{"formula": "Cd4BeTe5", "sg": "R3m", "xc": "r2SCAN", "hole mass (harmonic mean over directions) [m_e]": 0.254}
{"formula": "Ta2CrRu", "sg": "P4/mmm", "xc": "HSE06", "calculated band gap [eV]": 0.00}
{"formula": "MAX-phase Nb2GaC", "xc": "r2SCAN", "resistivity from phonons at 300 K (in the basal plane) [μΩ cm]": 18.68, "resistivity from phonons at 300 K (along c) [μΩ cm]": 52.81, "electron-phonon coupling constant λ": 0.427, "electrons' mean free path at 300 K [nm]": 5.962}
{"formula": "MgPb2Ge2S5", "sg": "R3m", "case": "lattice fixed to that of MgPb2Sn2S5", "xc": "PET-OMat-S (machine-learned potential)", "remark": "without LO-TO splitting", "top optical phonon [cm-1]": 278}
{"formula": "Pt2Ga2Al", "sg": "P-3m1", "xc": "PBEsol", "volume [Å³/atom]": 16.1}
{"formula": "PtAu3", "sg": "C2/m", "case": "-1.2% biaxial strain in the (001) plane", "xc": "r2SCAN", "lowest optical phonon at the zone centre (negative if imaginary) [cm⁻¹]": 67.48}
{"formula": "Nb2C", "sg": "P-3m1", "xc": "OFR2", "volume [Å³/atom]": 13.9}
{"formula": "GdVO4", "sg": "P4/nbm", "case": "-1% uniaxial strain parallel to [110]", "measured": "unstrained GdVO4 (I41/amd): volume = 13.86 Å³/atom (293 K, diffraction)", "xc": "HISS", "volume [Å³/atom]": 11.9}
{"formula": "alpha-Sr2VO4", "case": "(001)-plane biaxial strain: +3%, cell clamped out of plane", "xc": "r²SCAN+SOC", "net moment [μB/atom]": 0.14}
{"formula": "IrB2", "sg": "Pmmn", "xc": "rMS-RPBEl", "volume [Å³/atom]": 9.5}
{"formula": "HgZn4Te5", "sg": "I-4", "xc": "PET-OMAD-S (machine-learned potential)", "energy of formation [eV/atom]": -0.35}
{"formula": "NaRa2O6I", "sg": "Fm-3m", "xc": "r2SCAN", "remark": "doubtful", "hole mass (harmonic mean over directions) [m_e]": 2.472}